DFT results

At the PET-OMAD-S (machine-learned potential) level, ordered Hf0.25Zr0.75N in #123 (remark: without LO-TO splitting) shows a maximum zone-center phonon frequency (no LO-TO splitting) of 526 1/cm.
According to DFT (LDA), Ti4CoNi3Si4 in #6 (remark: doubtful: it includes the strain energy of another functional's geometry) has an energy relative to the composition-weighted average of TiCoSi and TiNiSi in their Pnma forms of 3.535 meV per atom.
According to DFT (LDA), Sb substituting for Ge in orthorhombic CuGeO3 in Pmma (25% Sb) (remark: not the ground state; doubtful) has a net magnetic moment of the simulation cell (spin only) of 0.001 Bohr magnetons and a largest atomic spin magnetic moment of 0.000 Bohr magnetons.
In the lab, Ni3In (P63/mmc) shows a band gap of 0 eV (a metal, no gap). According to WC, Ni3In in P63/mmc has a calculated band-gap energy of 0.00 eV.
At the DFT-HSE06 level, the point defect Sb_As (site 1 of 3) in Al6PAs5 in #21 (1 out of 10) shows a calculated largest energy gap near the Fermi level of 1.864 eV and a calculated E_gap (HOMO-LUMO) of 1.864 eV.
At the OFR2 level, Ba2Ni3PdP8 in #115 shows a calculated band-gap energy of 0.00 eV.
At the DFT-PBEsol level, the point defect In_Ge in nickel germanate in #141 (1 out of 4) shows a calculated E_gap (HOMO-LUMO) of 0.000 eV.
According to DFT-r2SCAN, Nb2RhAu2(110) in #71 (film 9.3 angstroms in thickness) has a specific surface energy of 1.71 J/m2.
As measured, In2O3 (Ia-3) has an ionisation energy of 8.15 eV. At the HISS level, corundum-type indium oxide(11-20) in #167 (film 5.5 angstroms in thickness) shows a VBM depth below vacuum of 8.02 eV.
According to DFT-PBEsol, the point defect Ag_Pt (next to 12 Pt) in Ru2Pt3 in #166 (1 out of 21) has a ΔE_sub of 0.28 eV.
According to SCAN, Hf4Zr2TiN7 in #160 has a formation enthalpy of -1.97 eV atom⁻¹.
At the DFT-HSE06 level, La substituting for Sr in SrMg11Pt in C2/m (1 in 4) shows an electronic density of states near the Fermi level (within about 0.4 eV) of 0.428 states/eV per atom.